Calculated properties

formula; space group; system; method; remark; result; observed
dolomite-type MgCdC2O6; -; -; PET-OMAD-S (machine-learned potential); without LO-TO splitting; ω_max(Γ) 1404 cm⁻¹; -
orthorhombic Mg3Li5; Cmmm; -; PET-OMAD-S (machine-learned potential); doubtful: the cell and its end members may not have kept one structure; alloy formation energy referenced to the P63/mmc phases of magnesium and lithium -40.62 meV per atom; -
orthorhombic copper monoiodide; Cmcm; -; r2SCAN; -; "crystallographic density Dx 6.265 g/cc; mean nearest-neighbour distance 2.693 Å; lattice parameter a 3.809 Å; cell parameter along the b axis 13.72 Å; c 3.862 Å; ⟨dNN⟩ (Cu site, 7-fold coordination) 2.810 Å"; CuI (marshite, F-43m): density 5.68 g/cm³ (measured specific gravity)
zinc-blende ZnSe; F-43m; -; PBEsol; -; average volume per atom 22.4 Å³/atom; volume 22.55 Å³/atom (diffraction)
rock-salt calcium monoselenide; Fm-3m; +1.5% uniaxial strain along [001]; optB88-vdW; -; average volume per atom 26.3 Å³/atom; -
LaRu2Si2; I4/mmm; -; LDA; -; ΔEf -0.87 eV/atom; -
hawleyite (cadmium monosulfide); -; at 0.5 GPa; Stillinger-Weber (force field); -; average volume per atom 24.6 Å³/atom; CdS (F-43m) at ambient pressure: volume 24.81 Å³/atom (diffraction)
cubic TlMgLi2; Fm-3m; -; PET-OMAD-S (machine-learned potential); -; "G_Hill 18.60 GPa; E_VRH 46.54 GPa; elastic constant C11 39.55 GPa; elastic constant C12 26.94 GPa; elastic constant C44 36.90 GPa; VRH Poisson's ratio 0.251"; -
marcasite-type ruthenium diphosphide; Pnnm; -; PBEsol; -; "wavenumber of the lowest-lying optical phonon at the Brillouin zone centre (negative if imaginary) 191.3 cm⁻¹; average lattice thermal conductivity at 300 K 45.50 W m⁻¹ K⁻¹; isotropic average of the lattice thermal conductivity tensor at 300 K in the absence of isotopic disorder 49.55 W m⁻¹ K⁻¹"; -
L12 Pt3Y; -; +2% biaxial strain in the (001) plane, other dimensions held; PBEsol; -; electrical resistivity at 300 K 16.8 μΩ·cm; -
hcp hafnium metal; P6_3/mmc; -; rev-vdW-DF2; -; theoretical Eg 0.00 eV; band gap 0 eV (a metal, no gap)
trigonal VNbC; P3m1; -; PET-OMAD-S (machine-learned potential); -; B0 204 GPa; -